First-principles data

Ir2AuZn3 (space group Cmmm) | DFT (LDA) | electronic density of states near the Fermi level (within about 0.2 eV) 0.194 states/eV per atom
KTlPb2Br6 (space group R3) | DD-r²SCANH | calculated direct band gap 4.102 eV
LiCuInAlTe2S2 (space group P1) | DFT-HSE06 | frequency of the highest optical mode at Γ in the computed cell 419.3 1/cm | mixing energy relative to LiCuInAlTe4 and LiCuInAlS4 in the I-4 structure 28.96 meV atom⁻¹
La3In2 (space group Immm) | LAK (remark: doubtful: it includes the strain energy of another functional's geometry) | heat of formation -0.5 eV atom⁻¹
Sn2S3Te (space group P-3m1), (0001) biaxial strain, ε = +0.5% | r²SCAN+D3(BJ) | strain energy per atom 0.532 meV atom⁻¹ | mean in-plane stress σ_∥ (positive = tensile) 0.659 GPa
VAu4 (space group C2/m) | HISS | electronic density of states near the Fermi level (within about 0.4 eV) 0.232 states/eV per atom | largest single-site spin moment (m_max) 2.648 μ_B; vs expt.: VAu4 (I4/m): ordered moment = 1 μB (for V, pulsed-field magnetization)
hexagonal FeTe (space group P63/mmc) | DFT-PBEsol | calculated density 8.822 g/cm3 | mean nearest-neighbour (NN) spacing 2.555 Å | unit-cell edge length a 4.007 Å | lattice constant c 4.968 Å | mean bond length between the Fe site and its 8 nearest neighbours 2.590 Å; vs expt.: a = 3.8, c = 5.651 Å (NiAs type, 298 K); FeTe (P4/nmm): density = 6.8 g/cm³
ZnSi (space group R-3m) | DFT-PBEsol | ρ_0 × λ (∥ c) 5.680 10⁻¹⁶ Ω m²
Ni4AuCuSn2 (space group Amm2) | SevenNet-l3i5 (machine-learned potential) | compression modulus 139 GPa
Li2Ga (space group Cmcm), uniaxial strain ∥ [010]: +2% | DFT-r2SCAN | d_max from Ga to its first coordination shell 3.239 Å | average transverse strain -0.435 %
Pt2CdZn (space group Pmmm) | DFT-HSE06 | heat of formation -0.6 eV atom⁻¹
InSeH (space group P-1), on the lattice of AuSeH | HSEsol | calculated energy gap 0.0 eV
In2Al2N3P (space group Cm), +1.5% uniaxial strain along [001] | DFT-PBEsol | cell volume per atom 15 Å³ per atom
Ru2AgCu5 (space group P4/mmm) | HISS+SOC | calculated energy gap 0.0 eV
Pb2CdS2Te (space group Cm) | DFT-r2SCAN | frequency of the highest optical mode at Γ in the computed cell 228.2 1/cm
Na2CaHfTe4 (space group P2/m), external pressure of 2 GPa | DFT-PBEsol | cell volume per atom 28 Å³ per atom
calcium peroxide (space group I4_1/amd) | DFT-PBEsol | ΔE (vs. Immm phase) 732.8 meV atom⁻¹
In5GaP2Sb4 (space group Cm) | DFT-r2SCAN | cell volume per atom 31 Å³ per atom
RbKP2F8 (space group C2) | DFT-r2SCAN (remark: doubtful) | directional harmonic mean hole mass ⟨1/m_h*⟩⁻¹ 6.142 m₀
HfCoNiSi3 (space group R3m), -0.5% biaxial strain in the (0001) plane | DFT-PBEsol (remark: without LO-TO splitting) | highest optical phonon frequency at Γ 353 1/cm
t-lanthanum niobate | DFT-PBEsol (remark: without LO-TO splitting) | highest optical phonon frequency at Γ 792 1/cm; vs expt.: LaNbO4 (monoclinic fergusonite, C2/c): highest zone-centre phonon = 803.4 cm⁻¹ (powder, 300 K, Raman spectroscopy)
titanium orthosilicate (space group I-4m2) | DFT-r2SCAN (remark: doubtful) | conduction-band effective mass 3.84 m₀
Hg3S2Te (space group P6_3mc) | Stillinger-Weber (force field) (remark: without LO-TO splitting) | highest optical phonon frequency at Γ 338 1/cm
TlIn3H4S4 (space group P1) | rVV10 (remark: without LO-TO splitting) | highest optical phonon frequency at Γ 4266 1/cm